Benchmark for CsNaS (P4/nmm)

Lattice constant c
- calculated, PBE: 7.973 Å
- calculated, PBEsol: 7.812 Å
- calculated, HSE06: 7.89 Å
- measured: 7.856 Å (diffraction)

Lattice constant a
- calculated, HSE06: 4.812 Å
- calculated, PBE: 4.838 Å
- calculated, PBEsol: 4.744 Å
- measured: 4.821 Å (diffraction)

Volume
- calculated, r²SCAN+rVV10: 29.49 Å³/atom
- calculated, HSEsol: 29.2 Å³/atom
- calculated, vdW-DF3-opt2: 29.43 Å³/atom
- calculated, HSE06: 30.45 Å³/atom
- calculated, PBE+D3(BJ): 29.39 Å³/atom
- calculated, r2SCAN: 30.28 Å³/atom
- calculated, LDA: 27.61 Å³/atom
- calculated, PBE: 31.11 Å³/atom
- calculated, AM05: 30.31 Å³/atom
- calculated, r²SCAN+D3(BJ): 29.59 Å³/atom
- calculated, PET-OMAD-S (machine-learned potential): 29.28 Å³/atom
- calculated, PET-MAD-S 1.6 (machine-learned potential): 29.9 Å³/atom
- calculated, PBEsol: 29.3 Å³/atom
- calculated, PET-OMAD-S+D3(BJ) (machine-learned potential): 27.45 Å³/atom
- measured: 30.43 Å³/atom (diffraction)